Computed values

According to PET-MAD-S 1.6+D3(BJ) (machine-learned potential), HfSn2GeO8 (Immm) has an atomic volume of 11 Å³/atom.
According to MS-PBEl, AuSnSb (P3m1) (under 3 GPa) has an atomic volume of 24 Å³/atom.
According to r²SCAN, AsGaO2S (P4mm) has an atomic volume of 14 Å³/atom.
At the r²SCAN+SOC level, TaW2Ti (Pm) shows an atomic volume of 16 Å³/atom.
According to LDA, ScAgTe2 (P-421m) has an atomic volume of 24 Å³/atom.
According to r²SCAN, YZr3Al8 (R3m) has an atomic volume of 18 Å³/atom.
At the r²SCAN level, Ni2CuAl3 (Cmmm) (at 5 GPa) shows an atomic volume of 12 Å³/atom.
According to vdW-DF2, MgCdSe2 (R3m) has an atomic volume of 30 Å³/atom.
According to r²SCAN, ordered Ta0.5Nb0.5C (P-6) has an atomic volume of 12 Å³/atom.
At the r²SCAN+D4 level, LaAgCuZn3 (Amm2) shows an atomic volume of 18 Å³/atom.
According to PBEsol, MgSc2GeN4 (I-42m) has an atomic volume of 13 Å³/atom.
According to PBEsol, PbSiO4 (P-421m) has an atomic volume of 11 Å³/atom.
At the r²SCAN level, In2AuAg (Fm-3m) shows an atomic volume of 21 Å³/atom.
According to optB88-vdW+U, LuAgO2 (P63/mmc) has an atomic volume of 16 Å³/atom.
At the HSE06 level, Cd2AlBiO6 (R3) shows an atomic volume of 12 Å³/atom.
At the HSE06 level, Hf2RuAl3 (R-3m) shows an atomic volume of 17 Å³/atom.
According to HISS+SOC, ordered TiTa0.5Nb0.5Ge (P-4m2) has an atomic volume of 17 Å³/atom.
At the r²SCAN level, YVSe4 (I41/a) shows an atomic volume of 25 Å³/atom.
At the PBEsol level, MgCdZnO3 (P3m1) (uniaxial strain ∥ [1-100]: -1.5%) shows an atomic volume of 13 Å³/atom.
In experiments on AgGaSe2 (I-42d), the volume is 24.42 Å³/atom (diffraction). According to MACE-MPA-0 (machine-learned potential), chalcopyrite AgGaSe2 (I-42d) has an atomic volume of 26 Å³/atom.
At the HSE06 level, K4AuCl3 (Pm-3m) shows an atomic volume of 34 Å³/atom.
According to PET-OMAD-S (machine-learned potential), Bi4O4TeSe (Cmmm) has an atomic volume of 19 Å³/atom.
At the LDA level, Pd2P (Fm-3m) shows an atomic volume of 15 Å³/atom.
At the r²SCAN level, TaNi2Al (P4/mmm) shows an atomic volume of 13 Å³/atom.